urea phase IV (CH4N2O) (under an applied pressure of 0.5 GPa) was studied in AK13, where its theoretical smallest direct gap equals 6.423 eV.

Within HSE03, CaAl2As2 (P63/mmc) is found to have a theoretical smallest direct gap of 1.603 eV.

Within HSE06+D3, SnS2 (R-3m) (-2.4% strain applied along the [1-100] axis) is found to have a theoretical smallest direct gap of 2.287 eV, an energy relative to the unstrained cell of 5.289 meV/atom and a uniaxial stress, positive in tension of -2.969 GPa. In experiments on unstrained SnS2 (CdI2 type, P-3m1), the smallest direct gap is 2.88 eV (single crystal, forbidden direct transitions, optical absorption).

Within GW (G₀W₀@PBE), orthorhombic perovskite TiCdO3 (Pnma) (+1.6% [001] uniaxial strain, lateral dimensions fixed) is found to have a theoretical smallest direct gap of 3.513 eV and a median energy of the optical transitions of 6.627 eV. As measured, unstrained TiCdO3 (Pnma) has a band gap of 2.8 eV (powder, diffuse reflectance).

Within PBEsol, Na2UO4 (Pbam) (+1.5% shear strain between [100] and [010]) is found to have a theoretical smallest direct gap of 1.921 eV.

AlGeS3 (P-31m) was studied in rev-vdW-DF2, where its theoretical smallest direct gap equals 1.796 eV.

CTe2 (Cmce) was studied in HSE06+D3, where its theoretical smallest direct gap equals 1.693 eV.

Sn2CdHg2S5 (R3m) (using the Pb2CdSn2S5 cell parameters) was studied in WC (remark: doubtful: the gap is so narrow that the bands may be crossed or inverted), where its theoretical smallest direct gap equals 0.343 eV.